Simulation summary

| Formula | Space group | Case | experimental value | Method | Remark | Result |
|---|---|---|---|---|---|---|
| L12 Pt3Sn | No. 221 | - | - | PET-OMat-S (machine-learned potential) | - | isotropic aggregate V_P 3.915 km s⁻¹; aggregate shear-wave velocity V_S 1.774 km s⁻¹; Debye temperature from elastic constants 232.8 K |
| TiBrCl | No. 70 | - | - | PBE | doubtful | m_e* 1.69 m₀ |
| KLaSn2O6 | No. 123 | uniaxial ε_[001] = +3%, ε_⊥ = 0 | - | SevenNet-l3i5+D3(BJ) (machine-learned potential) | - | elastic strain energy 10.24 meV/atom; axial stress under uniaxial loading (tensile positive) 7.628 GPa |
| Y3VO6 | Cmc21 | - | - | PBE+U | - | V/N 13.7 Å3/atom |
| RuNi | No. 166 | (0001) plane strained biaxially by +0.75% | - | PET-MAD-S 1.6 (machine-learned potential) | - | elastic strain energy 2.437 meV/atom; avg. in-plane stress (+ = tension) 4.202 GPa |
| zinc-blende CdSe | F-43m | - | CdSe (F-43m): Young's modulus 53 GPa (film, on GaSb (211)B substrate, nanoindentation); CdSe (P63mc): shear modulus 15.3 GPa | Stillinger-Weber (force field) | - | Voigt–Reuss–Hill shear modulus 31.25 GPa; polycrystalline Young's modulus (Hill) 78.48 GPa; elastic constant C11 87.50 GPa; elastic constant C12 36.53 GPa; elastic constant C44 35.82 GPa |
| alpha-quartz SiO2 | P3121 | - | highest zone-centre phonon 1157 cm⁻¹ (1.5 K, infrared reflectivity fit) | PBE | without LO-TO splitting | highest Γ-point phonon frequency 1138 cm⁻¹ |
| MoP | P-6m2 | +1.12% shear strain between [1-100] and [11-20] | - | PBE | - | frequency of the lowest Γ-point optical mode (negative values denote imaginary frequencies) 393.5 cm⁻¹ |
| ordered Sn0.5Ge0.25Si0.25 | No. 25 | - | - | GFN1-xTB (tight binding) | - | V/N 27.6 Å3/atom |
| CaCdF4 | No. 129 | - | - | r2SCAN+D3(BJ) | doubtful: it includes the strain energy of another functional's geometry | formation energy per atom -3.10 eV/atom |
| As2RuFeO6 | No. 160 | - | - | PBEsol | doubtful | total magnetic moment per atom 0.32 Bohr magnetons per atom |
| Pb7S2Se5 | No. 166 | - | - | PBEsol | doubtful | m_e* 0.12 m₀ |
| ordered Sn0.5Ge0.5S | No. 99 | - | - | rev-vdW-DF2 | doubtful: the gap is so narrow that the bands may be inverted | m_e* 0.30 m₀ |
| ordered InP0.25As0.5Sb0.25 | No. 156 | P3m1 configuration, 30% heteroatomic pairs | - | r2SCAN | - | total energy with respect to the P3m1 configuration with 20% unlike-atom pairs 0.174 meV/atom |
| Li2AgPd | No. 225 | - | - | PET-MAD-S 1.6 (machine-learned potential) | without LO-TO splitting | highest Γ-point phonon frequency 412 cm⁻¹ |
| GeBi2Sb2Te7 | P-3m1 | -1.5% uniaxial strain along [11-20] | - | rev-vdW-DF2 | - | calculated band gap 0.22 eV |
| TaSi7C8 | No. 160 | - | - | PBE | - | formation energy per atom -0.16 eV/atom |
| Ag3CuIn8 | No. 21 | - | - | PET-MAD-S 1.6 (machine-learned potential) | - | formation energy per atom -0.02 eV/atom |
| ordered In0.25Ga0.5Al0.25P | No. 6 | uniaxial [001] strain of +2% | - | PBE | - | directionally averaged hole effective mass (harmonic mean) 0.258 m₀; elastic strain energy 3.045 meV/atom; axial stress under uniaxial loading (tensile positive) 2.294 GPa |
| wurtzite Si0.5Ge0.5 | - | - | - | PBEsol | - | formation energy per atom 0.04 eV/atom |
| BaSrHfSnO6 | No. 216 | - | - | PBEsol | - | formation energy per atom -2.91 eV/atom |
| ordered RbBa1.5Sr1.5 | No. 160 | fixed Cs2Ba3Sr3 cell | - | AM05 | - | electronic DOS in a window of about ±0.2 eV centered on the Fermi energy 1.120 states/eV per atom |
| Zn2AsI | P-6m2 | - | - | revPBE | - | calculated band gap 0.00 eV |
| CaPbNb2O6 | P4mm | - | - | SevenNet-l3i5 (machine-learned potential) | - | V/N 13.5 Å3/atom |